Formula, Symmetry, Case, experiment, Theory, Remark, Highest optical phonon frequency at Γ [1/cm]
tetragonal BaO2, I4/mmm, -1% uniaxial strain along [100], "unstrained BaO2 (I4/mmm): highest zone-centre phonon = 843 cm⁻¹ (powder, Raman)", r²SCAN, without LO-TO splitting, 910
RuPdNi2, P4/mmm, constrained to the MnPdNi2 lattice, -, GGA-PBEsol, without LO-TO splitting, 266
In2AlGaP2Sb2, Cm, (010)-plane biaxial strain: -1.6%, -, HSE, without LO-TO splitting, 373
SrCaO2, R-3m, -, -, r²SCAN, without LO-TO splitting, 457
Hf2Sn2O, P4/mmm, -, -, r²SCAN, doubtful; without LO-TO splitting, 482
HfFe4Pd, F-43m, "+6.75% shear, axes [110] and [001]", -, GGA-PBEsol, without LO-TO splitting, 379
Tl2ZrCl4IBr, Cm, -, -, GGA-PBEsol, without LO-TO splitting, 306
ScZn2Ge, P4/mmm, -, -, HSE, without LO-TO splitting, 271
AlO, Imm2, on the lattice of GaO, -, SG4, without LO-TO splitting, 625
La2InSi, Amm2, -, -, PET-OMAD-S (machine-learned potential), without LO-TO splitting, 232
MgGeN2, R3m, "+1% uniaxial strain along [0001], other dimensions held", -, PET-MAD-S 1.6 (machine-learned potential), without LO-TO splitting, 841
AlSn3Cu2, Fmm2, "-3.6% uniaxial strain along [010], other dimensions held", -, MACE-MPA-0 (machine-learned potential), without LO-TO splitting, 164
Cd4HgTe5, R3m, "+4.5% shear, axes [11-20] and [0001]", -, GGA-PBEsol, without LO-TO splitting, 157
quaternary Heusler MnCoNiSn, -, (001)-plane biaxial strain: -0.5%, -, GGA-PBEsol, without LO-TO splitting, 237
Y2MnCo2, Immm, -, -, MACE-MPA-0 (machine-learned potential), without LO-TO splitting, 175
LuNi4Ge, F-43m, -, -, GGA-PBEsol, without LO-TO splitting, 361
SrAgGe3, I4mm, -, -, GGA-PBEsol, without LO-TO splitting, 209
InGaB2As4, Amm2, constrained to the InGaB2P4 lattice, -, HSE, without LO-TO splitting, 687
CoPt2, Immm, on the lattice of RhPt2, -, r²SCAN, without LO-TO splitting, 175
Fe2CrCSn, P4/mmm, -, -, PET-OMat-S (machine-learned potential), without LO-TO splitting, 620
ZrV3C4, Pmm2, -, -, GGA-PBEsol, without LO-TO splitting, 717
AgInSe2O8, C2/m, -, -, SevenNet-0 (machine-learned potential), without LO-TO splitting, 877
GeHgSe2, R3m, -, -, rVV10, without LO-TO splitting, 213
Sr3Li2Mg2P4, P-3m1, -, -, PET-OMAD-S (machine-learned potential), without LO-TO splitting, 419